Calculated properties

Compound & Space group & System & Method & Remark & Result & expt. \\
\hline
Hg2Zn4S5Se & R3m & +2% biaxial strain in the (0001) plane & DFT (PBEsol) & - & energy difference ΔE with respect to the unstrained lattice 6.098 meV/atom; ⟨σ$_∥$⟩ (tension positive) 2.219 GPa & - \\
Cd$_3$HgS$_2$Se$_2$ & R3m & +1% biaxial strain in the (10-10) plane & PET-MAD-S 1.6 (machine-learned potential) & - & lowest zone-center optical phonon frequency (negative if imaginary) 22.20 1/cm & - \\
YZnCuSi$_2$ (yttrium zinc copper silicide) & I-4m2 & - & DFT (r2SCAN) & - & density of electronic states g(E) within roughly 0.2 eV on either side of the Fermi level 0.272 states/eV per atom; direction-averaged ω$_p$ 3.676 eV; basal-plane Drude plasma energy ħω_p 3.703 eV; free-carrier plasma energy in the c direction 3.621 eV; bulk resistivity × MFP, directional mean 23.10 10⁻¹⁶ Ω m²; in-plane ρ$_0$ × λ (⊥ c) 23.71 10⁻¹⁶ Ω m² & - \\
Mg$_5$S$_3$SeTe & Imm2 & +4.5% shear strain between [100] and [010] & DFT (PBEsol) & - & lowest zone-center optical phonon frequency (negative if imaginary) 44.09 1/cm; mean electronic dielectric constant ε$_∞$ 4.663; directionally averaged long-wavelength refractive index 2.159 & - \\
Si$_7$C & Pmm2 & -2.4% uniaxial strain along [100] & hybrid DFT (HSE06) & - & energy difference ΔE with respect to the unstrained lattice 4.732 meV/atom; uniaxial stress σ (positive in tension) -3.739 GPa & - \\
CrGeF$_6$ & R-3 & - & DFT (PBEsol) & without LO-TO splitting & highest phonon wavenumber at q = 0 (without LO–TO splitting) 494 1/cm & - \\
Li$_3$VSe$_2$Te$_2$ & Cmm2 & - & hybrid DFT (HSE06) & - & heat of formation -0.9 eV/atom & - \\
PbZn$_3$SSe$_3$ & P3m1 & - & DFT (r2SCAN) & - & heat of formation -0.7 eV/atom & - \\
NiWO4 & P2/c & -1% biaxial strain in the (001) plane & hybrid DFT (HSE06) & not the ground state & a 4.569 Å; b-axis lattice constant 5.615 Å; lattice parameter c 4.940 Å; volumetric mass density 8.033 g/cm3; ⟨d$_{NN}$⟩ 1.867 Å; shortest W nearest-neighbour distance 1.786 Å & NiWO4 (P2/c): a = 4.599, b = 5.661, c = 4.907 Å (powder, on the paper's own axes) \\
Cs$_3$RbH$_4$Se$_4$ & P1 & - & DFT (r2SCAN) & - & conduction-band effective mass 0.37 mₑ & - \\
Al2BP3 & P3m1 & +3% uniaxial strain along [0001] & WC & - & theoretical bandgap 0.7 eV & - \\
Mn2FeAl3 & P4/mmm & +2.25% shear strain between [001] and [110] & DFT (PBEsol) & - & theoretical bandgap 0.0 eV & - \\
NaMoCl6 & R-3 & +3% uniaxial strain along [0001], other dimensions held & PET-OMat-S (machine-learned potential) & without LO-TO splitting & highest phonon wavenumber at q = 0 (without LO–TO splitting) 343 1/cm & - \\
Cr2Pt3 & I4/mmm & - & DFT-LDA & - & density of electronic states g(E) within roughly 0.2 eV on either side of the Fermi level 1.040 states/eV per atom; maximum spin magnetic moment on a single atom 0.000 Bohr magnetons & - \\
InPbI$_2$Br & Cm & on the lattice of InSnI2Br & DFT (PBEsol) & without LO-TO splitting & highest phonon wavenumber at q = 0 (without LO–TO splitting) 130 1/cm & - \\
indium pyrosilicate (In$_2$Si$_2$O$_7$) & C2/m & - & r2SCAN-L & - & heat of formation -2.4 eV/atom & - \\
PtPb$_2$ intermetallic & Fm-3m & - & LDA+SOC & - & B$_0$ 92 GPa & - \\
Al2HfZn3 & P4/mmm & - & MS2 & - & density of electronic states g(E) within roughly 0.2 eV on either side of the Fermi level 0.406 states/eV per atom & - \\
BaCaTe2 & P4/mmm & - & PET-OMat-S (machine-learned potential) & - & atomic volume 39 Å³/atom & - \\
HfZrTa2N4 & Pmm2 & - & DFT (PBEsol) & - & heat of formation -1.6 eV/atom & - \\
CdGaAsO & R3m & - & hybrid DFT (HSE06) & - & atomic volume 20 Å³/atom & - \\
Al$_3$P$_2$As & C222 & - & GFN1-xTB (tight binding) & without LO-TO splitting & highest phonon wavenumber at q = 0 (without LO–TO splitting) 405 1/cm & - \\
Cu$_2$InGaSe$_2$Te$_2$ & C2 & -3% biaxial strain in the (001) plane & hybrid DFT (HSE06) & - & theoretical E$_g$ (direct) 0.931 eV; energy difference ΔE with respect to the unstrained lattice 15.49 meV/atom; ⟨σ$_∥$⟩ (tension positive) -3.200 GPa & - \\
AuSbO$_4$ & I-4 & - & mBJ & doubtful & conduction-band effective mass 2.53 mₑ & - \\
CsMg$_4$As$_3$ (cesium magnesium arsenide) & P4/mmm & - & DFT (PBEsol) & - & theoretical E$_g$ (direct) 1.164 eV & - \\
CaTi$_2$Ir$_2$ intermetallic & I4/mmm & at 2.5 GPa & hybrid DFT (HSE06) & without LO-TO splitting & highest phonon wavenumber at q = 0 (without LO–TO splitting) 312 1/cm & - \\
CsRbLi2Te2 & P4mm & on the lattice of CsRbLi2Se2 & DFT (PBEsol) & - & lowest zone-center optical phonon frequency (negative if imaginary) 57.19 1/cm; mean electronic dielectric constant ε$_∞$ 5.241; directionally averaged long-wavelength refractive index 2.289; birefringence (n$_e$ − n$_o$) -0.097 & - \\
GaAlN$_2$ (gallium aluminum nitride) & R3m & - & HSE12s & without LO-TO splitting & highest phonon wavenumber at q = 0 (without LO–TO splitting) 829 1/cm & - \\
delta-Pd$_2$Al$_3$ & P-3m1 & - & HSE12s & - & lowest zone-center optical phonon frequency (negative if imaginary) 146.9 1/cm & - \\
TaPd$_2$ intermetallic & Immm & -1.5% uniaxial strain along [001] & DFT (r2SCAN) & - & theoretical bandgap 0.0 eV & - \\
ZnPb$_5$Se$_6$ (zinc lead selenide) & C2/m & - & DFT (PBEsol) & doubtful & mean electronic dielectric constant ε$_∞$ 20.32; directionally averaged long-wavelength refractive index 4.508 & - \\
LiH & R3m & -1.5% biaxial strain in the (0001) plane & DFT (PBEsol) & - & atomic volume 8 Å³/atom & unstrained LiH (Fm-3m): volume = 8.16 Å³/atom (diffraction) \\